First-principles data

C₁₄H₁₁NO₄S (space group P1̄) / r²SCAN+rVV10 / me* (6° from [100]): 3.3 m_0 / conduction-band effective mass 15° off the ac-plane normal: 22 m_0
TaNb3Zn8 (space group P3m1) / DFT-r2SCAN / mean Bader basin volume V_Bader of Ta: 17.5 Å³ / mean Bader basin volume V_Bader of Nb: 16.5 Å³ / mean Bader basin volume V_Bader of Zn: 13.7 Å³
Sr2PdAl6 (space group P-3m1) / DFT-r2SCAN / mean Bader basin volume V_Bader of Sr: 18.8 Å³ / mean Bader basin volume V_Bader of Pd: 30.1 Å³ / mean Bader basin volume V_Bader of Al: 20.5 Å³
PdSeICl (space group P1̄) / r²SCAN+rVV10 / theoretical direct gap Eg,dir with spin-orbit coupling included: 0.99 eV
Ca₆P₃O (space group Cmc2₁) / r²SCAN+rVV10 / electric field gradient (EFG) Vzz at oxygen nuclei: -1.09 ×10²¹ V/m² / electric field gradient asymmetry η at the oxygen nucleus: 0.16 / absolute value of the nuclear quadrupole coupling constant of oxygen: 0.674 MHz / O NQR frequency ν_NQR (highest line): 0.201 MHz
VIn₂F₄ (space group I4/mmm) / r²SCAN+U / absolute value of the nuclear quadrupole coupling constant of vanadium: 1.10 MHz / V NQR frequency ν_NQR (highest line): 0.235 MHz
Fe₂(OH)₃Cl (iron(II) hydroxychloride) (space group P2₁/c) / DFT-HSE06 / magnitude of the largest Fe magnetic moment within atomic spheres: 3.44 μ_B
WV₂B₆ (space group P6/mmm) / DFT-r2SCAN / mean Bader basin volume V_Bader of V: 8.1 Å³ / mean Bader basin volume V_Bader of W: 11.6 Å³ / mean Bader basin volume V_Bader of B: 7.5 Å³
AuCuSr₂P₂ (space group P6̄m2) / DFT-r2SCAN / resistivity × MFP, worst axis: 634 ×10⁻¹⁶ Ω m²
KCoTaS3 (space group P21/m) / DFT-r2SCAN / theoretical bandgap: 0.00 eV
Cu₄Bi₄S₉ (space group Pnma) / DFT-r2SCAN / electron effective mass: 0.73 m_0
Ce2Br5 (space group P21/m) / r²SCAN+U / dE_g/dP: 75.1 meV/GPa / theoretical band gap volume deformation potential: -1.48 eV / theoretical derivative of the smallest direct gap with respect to ln V: -1.50 eV / d ln M/d ln V: 0.01 / bulk modulus: 19.7 GPa
BiLa₃N (space group P6₃/mmc) / r²SCAN+rVV10 / bulk modulus B: 59 GPa
Au₂RbCs₄H (space group C2/m) / DFT-r2SCAN / mean net atomic charge of Cs from Bader analysis: 0.61 e / mean net atomic charge of Rb from Bader analysis: 0.55 e / mean net atomic charge of Au from Bader analysis: -1.05 e / mean net atomic charge of H from Bader analysis: -0.78 e
Pu₂Fr₃Cl₈ (space group P1̄) / r²SCAN+rVV10 / energy above the hull (EAH): 33 meV per atom / D_calc: 5.10 g/cm3 / formation energy with SOC: -2.327 eV/atom
FeCsP₂S₇ (space group C2) / DFT-HSE06 / theoretical Eg^dir: 2.18 eV
CuNbGe (space group I4/mmm) / DFT-r2SCAN / interband contribution to ε2 at 0.5 eV: 41 / interband contribution to ε2 at 0.75 eV: 53 / interband contribution to ε2 at 1 eV: 41 / interband contribution to ε2 at 1.25 eV: 29 / interband contribution to ε2 at 1.5 eV: 25 / interband contribution to ε2 at 2 eV: 20
Ti₂Mg₂BaO₇ (space group Imm2) / DFT-r2SCAN / dE_g/dP: -25.2 meV/GPa / theoretical band gap volume deformation potential: 3.03 eV / bulk modulus: 121 GPa
La₄N₂Se₃ (space group C2/c) / r²SCAN+rVV10 shifted to the HSE06 gap / refractive index in the long-wavelength limit: 2.57 / ε_inf: 6.62 / refractive index at 589 nm: 2.77 / long-wavelength refractive-index anisotropy: 0.062 / birefringence value (Δn) at λ = 589 nm: 0.091 / absorption threshold for vertical transitions at α = 1 μm⁻¹: 2.56 eV
KZnAs (space group P-6m2) / r²SCAN+rVV10 / V/N: 25.9 A^3/atom; vs measured: KZnAs (P63/mmc): volume = 26.43 Å³/atom (diffraction)
Y2VO5 (space group C2/c) / DFT-HSE06 / theoretical bandgap: 2.78 eV
Sn₂Ga₆Mg (space group C2/m) / DFT-r2SCAN / DOS at EF: 0.36 per eV per atom
Ni₂CoHf₃ (space group P4/mmm) / DFT-r2SCAN / absolute value of the nuclear quadrupole coupling constant of nickel: 2.77 MHz / Ni NQR frequency ν_NQR (highest line): 1.38 MHz
AuCu₁₄Mn (space group Amm2) / DFT-r2SCAN / mean net atomic charge of Mn from Bader analysis: 0.77 e / mean net atomic charge of Cu from Bader analysis: 0.00 e / mean net atomic charge of Au from Bader analysis: -0.75 e
NpRbCs₂Br₆ (space group P2₁/c) / r²SCAN+U / size of the spin moment per neptunium atom with spin-orbit interaction included: 3.65 μ_B / net spin magnetisation including spin-orbit coupling: 3.88 μB per formula unit
Ti₂PaScO₈ (space group I4̄) / DFT-r2SCAN / closest Ti–O contact distance: 1.85 angstrom / closest Sc–O contact distance: 2.20 angstrom / closest Pa–O contact distance: 2.24 angstrom
PdNi₃Co (space group P2₁/m) / DFT-r2SCAN / Co local moment: 2.08 μ_B / Pd local moment: 0.24 μ_B
K2Na2HgSb2 (space group R-3m) / r²SCAN+rVV10 / density-of-states mass of conduction electrons: 0.38 m_0 / effective density of states in the conduction band at 300 K: 5.8e+18 per cm³ / energy distance from the lowest conduction band to the next: 1.11 eV / valence-band hole effective mass: 2.8 m_0 / hole density-of-states effective mass: 4.3 m_0 / effective density of states at the valence band edge at 300 K: 2.3e+20 per cm³
NaCa4AgSn2 (space group R-3m) / DFT-r2SCAN / V/N: 28.1 A^3/atom
PtRh₂V (space group Ama2) / DFT-r2SCAN / L* (CIELAB colour): 88 / a*: -1 / b* (CIELAB color): 0.00 / CIE 1976 a,b chroma: 1
Bi₃Zn₂Ba₂ (space group Cmcm) / r²SCAN+rVV10 / V/N: 31.3 A^3/atom
Nb₄Na₂O₁₁ (space group Cc) / DFT-r2SCAN / electron effective mass: 1.70 m_0